DFT results

Calculations on LaHfN2I (space group No. 11) (at 2 GPa) with mTASK yield a computed E_gap of 2.84 eV. Calculations on Cu2HgO4 (copper mercury oxide) (space group No. 141) with r²SCAN yield an atomic volume of 12.5 Å3/atom. Calculations on BeZn2Te3 (beryllium zinc telluride) (space group No. 44) with GGA-PBEsol yield a low-frequency dielectric constant of 10.5. Calculations on Rb2K2BeAs2 (space group R-3m) with DFT-LDA yield an E_f of -0.42 eV/atom. Calculations on Ti3Te (titanium telluride) (space group No. 223) with r2SCAN+rVV10 (remark: doubtful: it includes the strain energy of another functional's geometry) yield an E_f of -0.40 eV/atom. With HSE, we obtain for HfLi intermetallic (space group No. 129) an electronic DOS in a window of about ±0.2 eV centered on the Fermi energy of 0.514 states/eV per atom. Calculations on Sn2C3Si3 (space group No. 160) with GGA-PBEsol yield an atomic volume of 16.6 Å3/atom. Calculations on HfTa2S5Se (space group No. 156) with r2SCAN+D3(BJ) yield a crystal density of 6.934 g/cm³, an average distance from each atom to its closest neighbor of 2.503 angstrom, a cell length a of 3.472 angstrom, a unit-cell edge length c of 17.88 angstrom and an average distance from the Ta site to its 6 nearest neighbors of 2.511 angstrom. With r²SCAN, we obtain for LuSbSe (space group I4/mmm) (on the lattice of ScSbSe) (remark: without LO-TO splitting) a highest optical phonon frequency at Γ of 187 cm⁻¹. Calculations on V5RuGa2 intermetallic (space group No. 115) with HSEsol yield an electronic DOS in a window of about ±0.2 eV centered on the Fermi energy of 0.744 states/eV per atom. Calculations on WCdAl2 (space group I4/mmm) with DFT-LDA yield an electronic DOS in a window of about ±0.4 eV centered on the Fermi energy of 0.220 states/eV per atom. Calculations on TaVPd2 (space group P4mm) with r²SCAN (remark: without LO-TO splitting) yield a highest optical phonon frequency at Γ of 260 cm⁻¹. Calculations on omega-phase Ti (-0.75% uniaxial strain along [0001]) with r²SCAN yield a cell length a of 4.574 angstrom, a unit-cell edge length c of 2.804 angstrom, a crystal density of 4.695 g/cm³, an average distance from each atom to its closest neighbor of 2.695 angstrom, a shortest Ti nearest-neighbour distance of 2.641 angstrom and a longest Ti–neighbour distance in the first coordination sphere of 2.990 angstrom. Measurements on unstrained Ti (P6/mmm) find a = 4.598 Å. Measurements on unstrained Ti (hcp, P63/mmc) find a density of 4.506 g/cm³ (298 K). Calculations on Ti4S5Te3 (space group No. 156) with rVV10 yield an E_f of -1.12 eV/atom. Calculations on Ga2AlAs3 (space group P63mc) with GGA-PBEsol yield a softest optical mode frequency at q = 0 (negative if unstable) of 36.37 cm⁻¹, a direction-averaged lattice contribution to the thermal conductivity at 300 K of 28.06 W/(m K), a κ_L perpendicular to c at 300 K of 31.70 W/(m K), a lattice thermal conductivity parallel to c (300 K) of 20.77 W/(m K) and a Tr(κ_L)/3 at 300 K with zero isotopic mass variance of 28.43 W/(m K). With sX-LDA, we obtain for Al5Sb3Te3 (space group Pmm2) a computed E_gap of 1.03 eV.